First-principles data

According to DFT (LDA), tin substituting for germanium (site 1 of 4) in Ge4MoNb (No. 26) (Sn doping level: 12.5%) has a D(E) averaged from about 0.4 eV below to about 0.4 eV above E_F of 0.400 states/eV per atom.
According to revPBE, Cu (No. 225) has a D(E) averaged from about 0.4 eV below to about 0.4 eV above E_F of 0.319 states/eV per atom, a G_H of 43.35 GPa, a Hill-averaged Young's modulus of 116.8 GPa, a single-crystal elastic constant C11 of 151.2 GPa, a single-crystal elastic constant C12 of 116.0 GPa and a single-crystal elastic constant C44 of 78.06 GPa. Measurements on it find a shear modulus of 46 GPa (99.90% pure), a Young's modulus of 124 GPa (wire), a C11 of 166.1 GPa (single crystal), a C12 of 121.4 GPa (cubic, single crystal, 298 K) and a C44 of 75 GPa (single crystal, 300 K).
According to TPSS, IrPdGe (P4/nmm) has a D(E) averaged from about 0.4 eV below to about 0.4 eV above E_F of 0.632 states/eV per atom.
According to DFT-PBEsol, lead substituting for gallium in FeGa (No. 221) (1 of 16 replaced) has a D(E) averaged from about 0.4 eV below to about 0.4 eV above E_F of 1.118 states/eV per atom, a spin polarisation near the Fermi level of -45.97 % and a maximum local spin moment of 1.082 μB.
At the DFT-PBEsol level, Co5Ge5Ni3Si3 (No. 6) shows a D(E) averaged from about 0.4 eV below to about 0.4 eV above E_F of 0.472 states/eV per atom.
According to DFT-r2SCAN, silver substituting for zinc in Li2Pd4SnZn (No. 166) (1 of 4 replaced) has a D(E) averaged from about 0.4 eV below to about 0.4 eV above E_F of 0.347 states/eV per atom.
According to DFT (LDA), a neutral iridium antisite on the nickel site (site 3 of 3) in IrNi3Si4Ti4 (No. 6) (cell size N_atoms = 24) has a D(E) averaged from about 0.4 eV below to about 0.4 eV above E_F of 0.636 states/eV per atom.
At the optB88-vdW level, Hf4In5Ta2 (No. 15) shows a D(E) averaged from about 0.4 eV below to about 0.4 eV above E_F of 0.840 states/eV per atom.
At the DFT-r2SCAN level, BeP2Pb (No. 160) shows a D(E) averaged from about 0.4 eV below to about 0.4 eV above E_F of 0.065 states/eV per atom.
At the DFT-PBE level, Ge2Si4Ta3 (No. 21) shows a D(E) averaged from about 0.4 eV below to about 0.4 eV above E_F of 0.305 states/eV per atom.
According to DFT (LDA), YB6 (Pm-3m) has a D(E) averaged from about 0.4 eV below to about 0.4 eV above E_F of 0.118 states/eV per atom.
At the DFT-r2SCAN level, antimony substituting for tin (site 1 of 2) in a sheet of Se8Sn3Ta (1 of 6 replaced) shows a D(E) averaged from about 0.4 eV below to about 0.4 eV above E_F of 0.163 states/eV per atom.
At the DFT-PBE level, a neutral iron vacancy in B2FeNi (No. 11) (cell size N_atoms = 32) shows a D(E) averaged from about 0.4 eV below to about 0.4 eV above E_F of 0.460 states/eV per atom.
According to r²SCAN+D3(BJ)-ATM, MoN7W6 (No. 187) has a D(E) averaged from about 0.4 eV below to about 0.4 eV above E_F of 0.503 states/eV per atom.
At the DFT-PBE level, Al2Cu (No. 164) (biaxially strained by +2% in the (0001) plane ({111} in cubic notation)) shows a D(E) averaged from about 0.4 eV below to about 0.4 eV above E_F of 0.297 states/eV per atom.
At the DFT (LDA) level, TaSi3C4 (P3m1) shows a D(E) averaged from about 0.4 eV below to about 0.4 eV above E_F of 0.294 states/eV per atom.
At the DFT-r2SCAN level, a neutral niobium vacancy in NbSi2 (No. 153) (cell size N_atoms = 27) (remark: doubtful: the average over energy may be far from the value at the Fermi level itself, and can even change the other way) shows a D(E) averaged from about 0.4 eV below to about 0.4 eV above E_F of 0.307 states/eV per atom.
According to DFT-PBE, Au substituting for Co (site 2 of 4) in FeCo7 (P4/mmm) (7.14% Au) has a D(E) averaged from about 0.4 eV below to about 0.4 eV above E_F of 1.121 states/eV per atom, a spin polarisation near the Fermi level of -57.73 %, a total magnetization of the cell of 26.13 μB and a maximum local spin moment of 2.521 μB.
According to optB88-vdW, a neutral tungsten vacancy (site 2 of 2) in Ta3W4 (No. 146) (cell size N_atoms = 35) has a D(E) averaged from about 0.4 eV below to about 0.4 eV above E_F of 0.668 states/eV per atom.
According to DFT-r2SCAN, Ni (No. 225) has a D(E) averaged from about 0.4 eV below to about 0.4 eV above E_F of 1.204 states/eV per atom, a spin polarisation near the Fermi level of -75.81 % and a maximum local spin moment of 0.716 μB. Experiment gives it an ordered moment of 0.62 μB (for Ni, neutron scattering).
At the vdW-DF level, rhenium substituting for molybdenum (site 2 of 2) in Mo3S8Sn (No. 187) (Re doping level: 8.33%) (remark: doubtful: the average over energy may be far from the value at the Fermi level itself, and can even change the other way) shows a D(E) averaged from about 0.4 eV below to about 0.4 eV above E_F of 0.219 states/eV per atom.
According to GFN1-xTB (tight binding), antimony substituting for silicon (site 5 of 5) in CSi4 (No. 119) (Sb doping level: 2.5%) has a D(E) averaged from about 0.4 eV below to about 0.4 eV above E_F of 0.095 states/eV per atom.
At the DFT (LDA) level, a neutral germanium vacancy (next to 3 Si and 1 Sn) in GeSiSn (No. 156) (cell size N_atoms = 24) shows a D(E) averaged from about 0.4 eV below to about 0.4 eV above E_F of 0.297 states/eV per atom.
At the DFT-PBEsol level, Ta substituting for Mo (next to 6 Mo and 2 Ti) in Ti2Mo5 (Fmmm) (20% Ta) shows a D(E) averaged from about 0.4 eV below to about 0.4 eV above E_F of 0.954 states/eV per atom.